Calculated properties

inyoite (CaB3O3(OH)5·4H2O); optB88-vdW (remark: it relaxed far from the starting structure); energy of formation -1.63 eV per atom
roaldite (Fe4N); B3LYP; energy of formation -0.06 eV per atom [measured: formation enthalpy = -10.9 kJ/mol (at 298 K)]